First-principles data

1. rhombohedral perovskite LaAlO3: PBEsol (remark: doubtful: the cell is unstable against strain in DFT) second-order elastic constant C11 273.8 GPa, second-order elastic constant C12 210.9 GPa, second-order elastic constant C13 97.10 GPa, second-order elastic constant C33 407.6 GPa, second-order elastic constant C44 90.96 GPa, Voigt–Reuss–Hill shear modulus 81.91 GPa [experiment: C11 337 GPa (Brillouin scattering and ultrasound), C12 151 GPa (Brillouin scattering and ultrasound), C13 93 GPa (Brillouin scattering and ultrasound), C33 411 GPa (Brillouin scattering and ultrasound), C44 121 GPa (Brillouin scattering and ultrasound)]
2. MgReS4 (Cmmm): r²SCAN (remark: doubtful) E_f -0.48 eV per atom
3. Nb2CSe2 (R-3m), started as R-3m: RPA@r²SCAN energy relative to the P-3m1 phase 4.21 meV per atom
4. NbAu3 (Pmmn, orthorhombic): SevenNet-0 (machine-learned potential) Voigt–Reuss–Hill shear modulus 16.34 GPa, E_Hill 47.42 GPa, Hill-averaged Poisson ratio 0.451, longitudinal wave velocity of the polycrystalline aggregate 3.409 km/s, transverse acoustic velocity v_T in polycrystalline form 1.014 km/s, elastic-constant Debye temperature T_D 131.6 K
5. Zn2AuAl (P4/mmm, tetragonal): LDA volume per atom 14.8 Å³ per atom
6. HfRuIn5 (P4/mmm, tetragonal): r²SCAN second-order elastic constant C33 143.2 GPa, second-order elastic constant C44 39.15 GPa, Hill-averaged Poisson ratio 0.333, longitudinal wave velocity of the polycrystalline aggregate 3.934 km/s, transverse acoustic velocity v_T in polycrystalline form 1.969 km/s, elastic-constant Debye temperature T_D 236.5 K
7. Tl2NiSnTe4 (I-42m, tetragonal): SOGGA (remark: doubtful: it includes the strain energy of another functional's geometry) E_f -0.03 eV per atom
8. SnSi3CGe3 (P3m1): r²SCAN electronic DOS in a window of about ±0.2 eV centered on the Fermi energy 0.035 states/eV per atom
9. Ag2InSbSe4 (Fmmm, orthorhombic): SevenNet-0 (machine-learned potential) volume per atom 23.6 Å³ per atom
10. Mn4Ni5 (I4/mmm, tetragonal), +1.5% biaxial strain in the (001) plane: r²SCAN (remark: not the ground state; doubtful) strain-induced change in total energy 2.944 meV per atom, mean in-plane normal stress in the tension-positive convention 2.536 GPa
11. LiZn2ScO4 (I-42m, tetragonal): PBEsol second-order elastic constant C13 97.00 GPa, second-order elastic constant C33 139.9 GPa, second-order elastic constant C44 50.00 GPa, Hill-averaged Poisson ratio 0.364
12. Be2Zn3Te5 (R3m, rhombohedral): MN12-SX calculated band gap 2.55 eV [experiment: Be2Zn3Te5 (alloy, F-43m): smallest direct gap 2.97 eV (film, doped, 295 K, optical absorption edge)]